DFT results

crystal & space group & functional & remark & result & experimental value \\
\hline
CaSc3O5 & Cmcm & the RPA on formation and cohesion (on r²SCAN's orbitals) & - & RPA formation energy -3.54 eV/atom; RPA cohesive energy 6.39 eV/atom & - \\
Sr4HfTiO8 & Cmmm & the RPA on formation and cohesion (on r²SCAN's orbitals) & from hcp Ti & RPA formation energy -3.39 eV/atom & - \\
Ba2SbI & R-3m & the RPA on formation and cohesion (on r²SCAN's orbitals) & - & RPA formation energy -1.64 eV/atom; RPA cohesive energy 3.51 eV/atom & - \\
chalcopyrite CuBS$_2$ & - & the RPA on formation and cohesion (on r²SCAN's orbitals) & - & RPA formation energy -0.49 eV/atom; RPA cohesive energy 4.07 eV/atom & - \\
Ra$_2$LaTaO$_6$ & R-3, rhombohedral & the RPA on formation and cohesion (on r²SCAN's orbitals) & - & RPA formation energy -3.29 eV/atom & - \\
rock-salt LiBr & - & the RPA on formation and cohesion (on r²SCAN's orbitals) & - & RPA formation energy -1.78 eV/atom; RPA cohesive energy 3.08 eV/atom & formation enthalpy = -350.2 kJ/mol (298 K), cohesive energy = 3.25 eV per atom (from formation heats) \\
marcasite FeTe$_2$ & - & the RPA on formation and cohesion (on r²SCAN's orbitals) & - & RPA formation energy -0.23 eV/atom; RPA cohesive energy 3.12 eV/atom & formation enthalpy = -17.3 kcal/mol (ε, 298 K), cohesive energy = 3.02 eV per atom (atomization enthalpy at 298 K, from formation enthalpy) \\
PO$_2$F & P2$_1$, monoclinic & the RPA on formation and cohesion (on r²SCAN's orbitals) & - & RPA formation energy -2.25 eV/atom; RPA cohesive energy 4.50 eV/atom & - \\
LaIn$_2$ & Imma, orthorhombic & the RPA on formation and cohesion (on r²SCAN's orbitals) & from fcc In & RPA formation energy -0.58 eV/atom & - \\
Ta$_5$Ga$_2$P & I4/mcm, tetragonal & the RPA on formation and cohesion (on r²SCAN's orbitals) & - & RPA formation energy -0.43 eV/atom; RPA cohesive energy 6.57 eV/atom & - \\
LaIrAs & I4$_1$md, tetragonal & the RPA on formation and cohesion (on r²SCAN's orbitals) & - & RPA formation energy -1.03 eV/atom & - \\
YPt$_7$Al$_4$ & I4/mmm, tetragonal & the RPA on formation and cohesion (on r²SCAN's orbitals) & - & RPA formation energy -1.06 eV/atom; RPA cohesive energy 5.75 eV/atom & - \\
zinc-blende InSb & F-43m & the RPA on formation and cohesion (on r²SCAN's orbitals) & - & RPA formation energy -0.16 eV/atom; RPA cohesive energy 2.77 eV/atom & formation enthalpy = -31 kJ/mol (298 K, thermochemical tables), cohesive energy = 523 kJ/mol, or 2.71 eV per atom (298 K, enthalpy of atomization at 25 C) \\
Ca$_3$Zn$_2$S$_5$ & P3m1, trigonal & the RPA on formation and cohesion (on r²SCAN's orbitals) & - & RPA formation energy -1.76 eV/atom; RPA cohesive energy 3.81 eV/atom & - \\
AlSi$_4$C$_4$N & R3m, rhombohedral & the RPA on formation and cohesion (on r²SCAN's orbitals) & - & RPA formation energy -0.57 eV/atom; RPA cohesive energy 6.00 eV/atom & - \\
CuMgCdInSe4 & I-4 & the RPA on formation and cohesion (on r²SCAN's orbitals) & - & RPA formation energy -0.84 eV/atom; RPA cohesive energy 3.04 eV/atom & - \\